formula & symmetry & system & method & remark & atomic volume [Å³ per atom] & measured \\
\hline
MnCr2S4 & P-1 & - & DFT-PBEsol & - & 15.7 & MnCr2S4 (Fd-3m): volume = 18.45 Å³/atom (diffraction) \\
BaNbP2O8 & C2/m & +2.25% uniaxial strain along [100] & r2SCAN+rVV10 & - & 14.5 & - \\
orthorhombic ordered Sn$_{0.2}$Ge$_{0.8}$ & Imma & (100) in-plane biaxial strain of +1.2% & PET-OMat-S (machine-learned potential) & - & 26.9 & - \\
Nb5Pd & Cmmm & +2% biaxial strain in the (010) plane & AM05 & - & 17.5 & - \\
BaS2 & I4/mcm & - & vdW-DF2 & - & 29.6 & BaS2 (C2/c): volume = 29.04 Å³/atom (diffraction) \\
cubic Li1 Pt1 Sc1 Sn1 & F$\bar{4}$3m & - & TPSS & - & 17.1 & - \\
rhombohedral Ni1 O1 & R$\bar{3}$m & [1$\bar{1}$00] axis strained uniaxially by -3% & DFT-PBEsol & - & 8.7 & unstrained Ni1 O1 (Fm-3m): volume = 9.11 Å³/atom (diffraction) \\
monoclinic Al1 Ga3 O8 Ti1 & Cm & at p = 15 GPa & r2SCAN+D3(BJ) & - & 9.8 & - \\
cubic Hf1 In1 Rh1 Ru1 & F$\bar{4}$3m & - & SG4 & - & 16.2 & - \\
tetragonal K2 Ni1 O2 Se2 Sr2 & I4/mmm & - & DFT-HSE06 & - & 21.3 & - \\
NiAs-type CrSe & - & - & DFT-r2SCAN & not the ground state & 19.3 & volume = 17.69 Å³/atom (diffraction) \\
orthorhombic Co3 Nb2 Rh3 & Fmmm & - & DFT-PBEsol & - & 13.0 & - \\
tetragonal Au1 Hf1 Pd1 Pt1 & I$\bar{4}$m2 & - & AM05 & - & 16.1 & - \\
rhombohedral B1 La1 N2 & R$\bar{3}$m & - & vdW-DF-C09 & - & 16.6 & B1 La1 N2 (P-1): volume = 12.64 Å³/atom (diffraction) \\
rhombohedral Cd4 Sn1 Te5 & R3m & - & r2SCANh+SOC & - & 37.0 & - \\
Ba5Te3SSe & Cm & - & DFT-r2SCAN & - & 40.2 & - \\